DFT results

- LiSe2O2Cl (Imm2): PBE+D3(BJ) (remark: without LO-TO splitting) highest phonon wavenumber at q = 0 (without LO–TO splitting) 841 cm⁻¹
- cubic Laves phase NaPt2, under an applied pressure of 2.5 GPa: DFT-PBEsol (remark: doubtful) volume per atom 17.1 Å³ per atom; vs experiment: NaPt2 (Fd-3m) at ambient pressure: volume 17.45 Å³/atom (diffraction)
- AlPtCu2 (P2/m): EAM (force field) (remark: doubtful: it relaxed to a cell whose proportions differ from the given one's by over 8%) arithmetic mean of the Voigt and Reuss shear moduli 35.02 GPa, Young's modulus (Voigt–Reuss–Hill average) 96.16 GPa, νH 0.373, longitudinal wave speed cL in a polycrystal 3.952 km/s, transverse sound velocity vt of the polycrystalline aggregate 1.779 km/s, θD^el 253.4 K
- AuAlCl4 (C2/m), under an applied pressure of 4 GPa: GLLB-SC CBM effective mass 0.52 m₀
- ruthenium metal (Ru) (Fm-3m): DFT-PBE density ρ 12.13 g cm⁻³, avg. NN distance rNN 2.695 Å, cell parameter a 3.811 Å, mean distance between the ruthenium site and the 12 closest atoms 2.695 Å; vs experiment: Ru (phase not stated): density 12.45 g/cm³ (one of several solid forms)
- ordered MoSe1.75Te0.25 (Pm), biaxial ε∥ = +4.5%, (001) plane: DFT (LDA) (remark: doubtful: the gap is so narrow that the bands may be inverted) hole effective mass (harmonic mean over directions) 0.732 m₀
- ordered Si0.125Ge0.875 (Pmm2), (100) plane strained biaxially by +2%, remaining dimensions unchanged: PBE0 (remark: doubtful: the run may have ended in a false, metastable or unconverged electronic or spin state) calculated Eg 0.50 eV
- Sn2NF4Cl (Pmmm): PBE+D3(BJ) near-Fermi-level density of states (DOS, window half-width ≈ 0.2 eV) 0.712 states/eV per atom